HSE06 predicts that In3Ga2P3As2 in R3m, no. 160 has an E_f of -0.36 eV per atom. HISS predicts that Ba2SeH2 in I4/mmm, no. 139 has a calculated bandgap of 3.28 eV. rMS-RPBEl gives beta-MgAgSb a V/N of 22.4 Å^3/atom. As measured, MgAgSb (I-4c2) has a volume of 22.27 Å³/atom (diffraction). r²SCAN predicts that AuInSe2 in P1, no. 1 has an average electronic part of the relative permittivity of 7.578 and a long-wavelength refractive index n_∞ averaged over polarisation directions of 2.753.